B2 AlPd [Pm-3m] was studied in PET-MAD (a learned potential that was trained on r²SCAN), at its own relaxed structure and not DFT's, where its formation energy equals -0.90 eV per atom. Experimentally, AlPd (phase not stated) has a formation enthalpy of -185 kJ/mol.
orthorhombic Ba2GaTe5Y [Cmc21] was studied in r²SCAN0, where its calculated band gap equals 1.98 eV. When it is measured, the band gap is 1.08 eV (powder, diffuse reflectance).
tetragonal Pb2Pd [I4/mcm] was studied in r²SCAN+D4, where its lattice constant a equals 6.902 Å and its lattice constant c equals 5.880 Å. Experiment gives it a = 6.865, c = 5.844 Å (diffraction).
wolframite nickel tungstate was studied in PBE+D3 (remark: in its own antiferromagnetic order), where its net magnetic moment equals 0.00 μB per atom.
cubic Na3Si17 [Fd-3m] was studied in optB86b-vdW, where its longitudinal speed of sound equals 7.76 km/s, its transverse speed of sound equals 4.45 km/s and its Debye temperature equals 541 K. In experiments on it, the Debye temperature is 575 K (type-II clathrate, calorimetric, heat capacity).
Within r²SCANh, cubic strontium titanate is found to have an isotropic shear modulus of 127 GPa, an isotropic Young's modulus of 313 GPa, an isotropic Poisson's ratio of 0.234, an elastic constant C11 of 364 GPa, an elastic constant C12 of 112 GPa and an elastic constant C13 of 112 GPa. In the lab, it shows a shear modulus of 117 GPa (perovskite, isotropic aggregate), a Young's modulus of 285 GPa, a Poisson's ratio of 0.236, a C11 of 315.6 GPa (single crystal, 300 K) and a C12 of 103 GPa (cubic perovskite, 298 K).
Within r2SCAN, rock-salt CsH [Fm-3m] is found to have a volume of 32.8 Å³ per atom. When it is measured, the volume is 32.40 Å³/atom (diffraction).
Within optB86b-vdW, spinel mercury chromium selenide is found to have a net magnetic moment of 0.86 μB per atom. As measured, HgCr2Se4 (Fd-3m) has a saturation moment per atom of 0.771 μB (spinel, 4 K).